PET-OMat-S (machine-learned potential) predicts that TiNbMo₂ (C2/m) has a volume of 16.5 A^3/atom.

PET-OMAD-S (machine-learned potential) gives VTi₃Si₂Ge₂ (Pm) a volume of 14.6 A^3/atom.

DFT-PBE gives fluorite-type magnesium difluoride (under an applied pressure of 8 GPa) a volume of 9.7 A^3/atom. Experiment gives MgF2 (P42/mnm) at ambient pressure a volume of 10.73 Å³/atom (diffraction).

GFN1-xTB (tight binding) predicts that Ge₉Sn₂Si (Cm) (+1.5% [001] uniaxial strain) has a volume of 25.4 A^3/atom.

PW91 predicts that chalcopyrite copper gallium ditelluride (I4̄2d) ((001) in-plane biaxial strain of +1.6%) has a volume of 29.0 A^3/atom.

DFT (r2SCAN) gives Ba2SnZrO6 (P4/mmm) a volume of 14.5 A^3/atom.

DFT-PBEsol predicts that Na₃V₆N₁₁ (P4bm) has a volume of 13.8 A^3/atom.

DFT-PBEsol predicts that ZrTi₂Hf₂N₅ (R3m) has a volume of 10.6 A^3/atom.

DFT (r2SCAN) predicts that La₂WO₆ (P2₁2₁2₁) (+1% [010] uniaxial strain) has a volume of 14.9 A^3/atom. Experiment gives unstrained La2WO6 (Pmn21) a volume of 15.04 Å³/atom (298 K, diffraction).

vdW-DF-cx gives Na₂Hg₂CS (P6̄m2) a volume of 20.2 A^3/atom.

MACE-MPA-0 (machine-learned potential) gives cubic SrNbO₃ ((001) in-plane biaxial strain of -2.25%) a volume of 13.1 A^3/atom. In experiments on unstrained SrNbO3 (Pnma), the volume is 13.07 Å³/atom (diffraction).

rigid-ion Morse (force field) predicts that MgZnO₂ (P3m1) (-1% [0001] uniaxial strain) has a volume of 11.8 A^3/atom.

DFT (r2SCAN) gives In₄Ga₃P₆As (Cm) a volume of 23.6 A^3/atom.

DFT-PBE predicts that 15R-zinc monosulfide has a volume of 20.0 A^3/atom. In experiments on it, the volume is 19.85 Å³/atom (15-layer polytype, diffraction).

GFN1-xTB (tight binding) predicts that zinc-blende GaP (F-43m) has a volume of 22.5 A^3/atom. As measured, it has a volume of 20.24 Å³/atom (diffraction).

DFT-PBE predicts that CuPt-ordered GaAlAs₂ (R3m) ((0001) in-plane biaxial strain of +1%) has a volume of 24.0 A^3/atom.

DFT (LDA) gives Cd₃Ga₂SnO₈ (Cm) a volume of 12.5 A^3/atom.

DFT-PBEsol predicts that Zn₂SSe (P4̄m2) ((001) in-plane biaxial strain of +1.5%) has a volume of 20.9 A^3/atom.

PBE+D3 gives germanium(IV) selenide (P4₂/nmc) a volume of 26.3 A^3/atom.

PET-MAD-S 1.6+D3(BJ) (machine-learned potential) predicts that hydrogen chloride (I4mm) (under an applied pressure of 4 GPa) has a volume of 14.5 A^3/atom. Experiment gives HCl (Cmc21) at ambient pressure a volume of 19.77 Å³/atom (diffraction).

DFT-PBEsol predicts that rock-salt indium mononitride (Fm3̄m) has a volume of 12.5 A^3/atom. Measurements on InN (P63mc) find a volume of 15.39 Å³/atom (diffraction).

PET-OMat-S (machine-learned potential) gives ScBiRu₂O₆ (P4/mmm) a volume of 12.2 A^3/atom.

DFT (r2SCAN) predicts that Pb₂NbSnO₆ (I4/m) (remark: doubtful: two programs disagree under PBEsol) has a volume of 13.7 A^3/atom.

DFT-PBEsol predicts that Sc3InN4 (R-3m) (-1.5% uniaxial strain along [0001]) has a volume of 11.4 A^3/atom.